{"formula": "NaOsO3", "sg": "Cmcm", "xc": "DFT-r2SCAN", "E_form [eV per atom]": -1.39}
{"formula": "TaNiB2", "sg": "Pnma", "measured": "TaNiB2 (phase not stated): density 10.1 g/cm³", "xc": "DFT-r2SCAN", "calculated density [g/cm³]": 11.46, "cohesive energy [eV per atom]": 6.92, "DOS at E_F [per eV per atom]": 0.21}
{"formula": "Th3Bi4", "sg": "#220", "xc": "DFT-HSE06", "theoretical band gap E_g [eV]": 0.28}
{"formula": "KLiCrO4", "sg": "#23", "xc": "DFT-r2SCAN", "net magnetic moment μ [μB/atom]": 0.00}
{"formula": "KNbWO6", "sg": "P41", "xc": "DD-r2SCANH with spin-orbit coupling", "DD-r²SCANH direct–fundamental gap difference E_g,dir − E_g [eV]": 0.01}
{"formula": "Ba4NAt4Cl", "sg": "#23", "xc": "r2SCAN+rVV10", "cell volume per atom [Å3/atom]": 41.8}
{"formula": "ThSi2-type BaGe2", "sg": "I41/amd", "xc": "DFT-r2SCAN", "E_form [eV per atom]": -0.58}
{"formula": "Zn(OH)2·3H2O", "sg": "#9", "xc": "r2SCAN+rVV10", "net magnetic moment μ [μB/atom]": 0.00}
{"formula": "Ba3Lu2UO9", "sg": "#194", "xc": "the learned potential PET-OMATPES, at its own relaxed structure and not DFT's", "equilibrium volume predicted by a machine-learned interatomic potential [Å3/atom]": 16.30, "MLIP formation energy (MLIP-relaxed structures) [eV per atom]": -3.538, "ML-potential decomposition energy (negative if stable, all structures relaxed with the same potential) [meV per atom]": 59}
{"formula": "K2CuSe2", "sg": "#25", "case": "spin polarisation off", "xc": "DFT-r2SCAN", "E_form [eV per atom]": -0.89}
{"formula": "LaMgIr2Si", "sg": "#129", "xc": "DFT-PBE", "E_form [eV per atom]": -0.67}
{"formula": "Hf9Os3AlSi", "sg": "#194", "xc": "DFT-r2SCAN", "cell volume per atom [Å3/atom]": 19.1}
{"formula": "LiSrAs", "sg": "#62", "xc": "DFT-r2SCAN", "net magnetic moment μ [μB/atom]": 0.00}
{"formula": "CsSmS2", "sg": "#194", "xc": "r2SCAN+rVV10", "remark": "4f moments left out", "net magnetic moment μ [μB/atom]": 0.00}
{"formula": "MnRhAs", "sg": "#189", "measured": "ordered moment 3.55 μB (hexagonal Fe2P-type, for Mn, 6 K, neutron diffraction)", "xc": "DFT-PBE", "maximum local magnetic moment [μB]": 3.35, "J_s [T]": 0.85, "Fermi-level spin polarization magnitude [%]": 61, "energetic preference for ferromagnetism over the lowest-lying alternative ordering [meV per magnetic atom]": 54}
{"formula": "LuPaPt2", "sg": "#11", "xc": "DFT-r2SCAN", "E_form [eV per atom]": -1.21}
{"formula": "Ni3Si(BO3)2(CO3)2", "sg": "R-3", "xc": "DFT-r2SCAN", "remark": "the magnetic order is undecided", "maximum local magnetic moment [μB]": 1.68, "J_s [T]": 0.14, "energetic preference for ferromagnetism over the lowest-lying alternative ordering [meV per magnetic atom]": -5}
{"formula": "LiPbLuO4", "sg": "Cmc21", "xc": "DFT-r2SCAN", "E_form [eV per atom]": -2.21}
{"formula": "Ca2RuTcO6", "sg": "P21/c", "xc": "DFT-r2SCAN", "calculated density [g/cm³]": 5.44, "signed distance to the hull of all other phases (positive above) [meV per atom]": 6, "cohesive energy [eV per atom]": 5.62, "DOS at E_F [per eV per atom]": 0.07}
{"formula": "Ba3MnS5", "sg": "#176", "xc": "DFT-r2SCAN", "maximum local magnetic moment [μB]": 4.36, "J_s [T]": 0.00, "energetic preference for ferromagnetism over the lowest-lying alternative ordering [meV per magnetic atom]": -70}
{"formula": "Cs2HgI4", "sg": "#4", "xc": "DFT-PBE", "net magnetic moment μ [μB/atom]": 0.00}
{"formula": "Mn4Si", "sg": "#87", "xc": "DFT-r2SCAN", "E_form [eV per atom]": -0.18}
{"formula": "Be3P2", "sg": "#142", "xc": "HSEsol", "cell volume per atom [Å3/atom]": 12.9}
{"formula": "GdScS3", "sg": "#62", "xc": "r2SCAN+rVV10", "E_form [eV per atom]": -2.31}